Simulation summary

HSE predicts that MoN₂F₄ (P-1, triclinic) (-0.8% uniaxial strain parallel to [100]) has a max. atomic spin moment ms of 1.215 Bohr magnetons.

DD-RSH-CAM predicts that GdOBr (P4/nmm, tetragonal) has a max. atomic spin moment ms of 6.916 Bohr magnetons.

HSE06+D3(BJ) predicts that CuSiO₃ (Pmma, orthorhombic) (+0.5% (001) biaxial strain) (remark: not the ground state) has a max. atomic spin moment ms of 0.778 Bohr magnetons, a strain energy per atom of 0.340 meV/atom and an avg. in-plane stress (+ = tension) of 0.971 GPa.

BEEF-vdW predicts that Bi₂Mn₂Ba (I4/mmm, tetragonal) (at p = 1.5 GPa) has a max. atomic spin moment ms of 3.915 Bohr magnetons. When Bi2Mn2Ba (I4/mmm) is measured, the ordered moment is 3.83 μB (for Mn, at 4 K, by neutron diffraction, on a single crystal).

LDA gives RbFeSe2 (C2/c) a max. atomic spin moment ms of 2.887 Bohr magnetons. Experiment gives it an ordered moment of 2.66 μB (for Fe, by neutron diffraction).

GGA-PBEsol predicts that RuFePd₂Sr₂Ge₄ (C222, orthorhombic) (remark: doubtful) has a max. atomic spin moment ms of 0.000 Bohr magnetons and a DOS spin polarization near EF of -2.29 %.

r²SCAN gives RuLaBa₂O₆ (R-3, rhombohedral) (-1.5% (0001) biaxial strain) (remark: not the ground state) a max. atomic spin moment ms of 1.811 Bohr magnetons, a strain energy per atom of 3.933 meV/atom and an avg. in-plane stress (+ = tension) of -2.581 GPa. When unstrained RuLaBa2O6 (P-1) is measured, the ordered moment is 1.96 μB (powder, for Ru, neutron diffraction).

r²SCAN+D3(BJ) predicts that VSc₃O₄Br₄ (Fmm2, orthorhombic) (at p = 3 GPa) has a max. atomic spin moment ms of 1.627 Bohr magnetons.

HSE03 predicts that orthorhombic CuGeO₃ (Pmma, orthorhombic) (-1% (001) biaxial strain) (remark: not the ground state) has a max. atomic spin moment ms of 0.771 Bohr magnetons.

HSE06+D3(BJ) gives MnPbBr₂I₂ (C2/m, monoclinic) (lattice parameters set to PbCdBr₂I₂ values) a max. atomic spin moment ms of 4.657 Bohr magnetons.

LDA predicts that OsNO₂F₆ (Cmmm, orthorhombic) (at p = 6 GPa) (remark: doubtful: differences from other cells or methods may come from unequal k-meshes, smearings or other settings) has a max. atomic spin moment ms of 1.876 Bohr magnetons.

r²SCAN predicts that CoAl4As4Se (R3m) has a max. atomic spin moment ms of 2.428 Bohr magnetons.